crystal; space group; system; lab value; method; remark; calculated minimum direct energy gap [eV]
SnPbSi6; P-42m; -; -; r2SCANh; -; 0.325
LaYNb2O8; P2, monoclinic; biaxial ε∥ = -0.75%, (100) plane; -; HSE06@PBE; -; 5.716
Ge7Si3; R3m, rhombohedral; +1% biaxial strain in (11-20), no Poisson relaxation; -; GFN1-xTB (tight binding); -; 0.485
cubic perovskite CsPbI3; -; -; -; hybrid DFT (HSE06); -; 1.873
Cs2SiF6; Fm-3m, cubic; -; -; PBE0@PBE; -; 10.23
Y2Sc2InGa2N7; Imm2, orthorhombic; biaxial ε∥ = +2%, (010) plane; -; DFT (LDA); -; 0.911
BaSrZrTiO6; Pmm2, orthorhombic; -; -; DFT (PBEsol); -; 2.498
HfZrTi2O8; Pmm2; -; -; DFT (PBEsol); -; 2.218
TiHfO4; Pnc2; on the lattice of SnHfO4; -; HSEsol; -; 4.422
GeSi3C4; P3m1, trigonal; biaxial ε∥ = +1.5%, (0001) plane; -; DFT (PBE); -; 3.252
2H-WSSe; -; -; WSSe (alloy, P63/mmc): optical gap 1.77 eV (1 layer, micro-photoluminescence peak); GW (G0W0@PBE); doubtful; 2.192
cubic Cs3Sb; Fm-3m, cubic; -3% strain applied along the [110] axis; unstrained Cs3Sb (alloy, Fd-3m): band gap 1.6 eV (300 K); HSE06@PBE; -; 1.526